Simulation summary

Ag2Cs3Cl2Br3 (No. 139) (uniaxial strain ε = +1% along [110]) was studied in r2SCAN meta-GGA (remark: without LO-TO splitting), where its ω_max(Γ) equals 194 cm^-1. RuZrCl6 (No. 157) was studied in rVV10, where its wavenumber of the lowest-lying optical phonon at the Brillouin zone centre (negative if imaginary) equals 61.79 cm^-1. Al4YLi (No. 164) was studied in r2SCAN meta-GGA, where its E_form equals -0.32 eV/atom. Within AM05, Sn2NbBa3O9 (No. 164) is found to have a volume per atom of 14.8 A^3/atom. K6O2S (No. 162) was studied in DFT (PBEsol), where its volume per atom equals 30.1 A^3/atom. K2AgRhH6 (P-3m1) was studied in DFT (PBEsol), where its E_form equals -0.28 eV/atom. Within PET-OMat-S (machine-learned potential), MnBaGe (No. 129) ((100)-plane biaxial strain: -3%) is found to have a volume per atom of 27.9 A^3/atom. In the lab, unstrained MnBaGe (P4/nmm) shows a volume of 26.93 Å³/atom (diffraction). RhNaS2 (No. 166) was studied in r2SCAN meta-GGA, where its E_form equals -0.69 eV/atom. Within r2SCAN meta-GGA, W3Mo3Nb4Ta2 (No. 8) is found to have a DOS within ~0.4 eV of EF of 0.731 states/eV per atom, a highest Gamma-point phonon wavenumber of the calculated cell of 268.2 cm^-1 and a mixing enthalpy with respect to P2/m TaNb2Mo3 and P2/m TaNb2W3 of -0.629 meV per atom. Within DFT (PBEsol), Pt6TiIn (No. 123) is found to have an electron-phonon resistivity at 300 K of 25.4 μΩ·cm. Within rSCAN, PdPt3 (No. 65) is found to have a DOS within ~0.2 eV of EF of 1.796 states/eV per atom and a Fermi velocity averaged over the Fermi surface of 3.264 10⁵ m/s. Ag2Sr2Se3 (No. 12) was studied in DFT (PBEsol), where its E_form equals -1.18 eV/atom.